formula & space group & system & functional & remark & work function [eV] & observed \\
\hline
tetragonal Co3Pd2 & I4/mmm & (110) surface, 3.7 Å thick & PBE & - & 4.6 & - \\
monoclinic MoS4Sn & Cm & 2D sheet, 1 layer thick & PBE+D3(BJ) & - & 5.9 & - \\
MoP & P-6m2 & (11-20) surface, 9.7 Å film & PBE & - & 4.6 & - \\
Sr & - & (10-10) film, about 7 Å thick, with Ba for the outermost Sr & vdW-DF2 & - & 0.9 & - \\
tetragonal Al2NbNi & I-4m2 & (100) surface, 3.8 Å thick & PBEsol & - & 4.0 & - \\
Nb2As3P & Cm & (010) surface, 6.7 Å film & HSE06 & doubtful & 4.7 & - \\
Mg3Sn & P63/mmc & (0001) surface, 5.1 Å film & PBE & - & 3.4 & - \\
tetragonal Br2CuO2Sr2 & I4/mmm & (100) surface, 4.0 Å thick & PBE & - & 5.4 & - \\
graphite (C) & P63/mmc & sheet, 4 layers & vdW-DF2 & doubtful & 4.6 & C (graphene monolayer, P63/mmc): work function = 4.4 eV (monolayer, UPS) \\
titanium nitride & - & (110) surface, 10.5 Å thick & PBEsol & - & 3.2 & TiN (Fm-3m): work function = 3.74 eV (approximate value) \\
rhombohedral AlAsCuI & R3m & 2D sheet, thickness of 2 layers & PBE+D4 & doubtful & 4.2 & - \\
LiRuIn2 & Fm-3m & (110) surface, 11.4 Å film & r²SCAN & - & 4.2 & - \\
tetragonal Al4Ba & I4/mmm & (100) surface, 6.9 Å thick & PBEsol & - & 3.3 & - \\
tetragonal CuO2Sn & P4mm & 2D sheet, 1 layer thick & LDA & - & 5.5 & - \\
β-MoSi2 & P6222 & (0001) surface, 8.8 Å film & r²SCAN & - & 4.1 & MoSi2 (I4/mmm): work function = 4.73 eV \\
CoS2 & Pa-3 & (001) surface, 8.1 Å film & PBEsol & - & 4.9 & - \\
tetragonal AlCoPt & I4mm & (100) surface, 6.9 Å thick & LDA & - & 5.0 & - \\
RbZrFeAs2 & I-4m2 & (100) surface, 8.4 Å film & WC & - & 3.1 & - \\
MnZnS2 & P4/mmm & (110) surface, 9.8 Å film & r²SCAN & - & 4.0 & - \\
Au3Li & Pm-3m & (111) surface, 6.9 Å film & PBE & - & 4.3 & - \\
GeHfSi3Ti & - & thin film exposing the (100) face, roughly 9 angstroms thick, using the ordered phase's crystallographic axes & LDA & - & 4.3 & - \\
HfWTe8 & P422 & (110) surface, 18.7 Å film & PBE & - & 4.0 & - \\
rutile vanadium dioxide & P42/mnm & (100) surface, 4.5 Å thick & PBEsol & - & 5.4 & VO2 (P21/c): work function = 4.81 eV \\
tetragonal C2NbTa & P4/mmm & (110) surface, 8.9 Å thick & PBEsol & - & 3.6 & - \\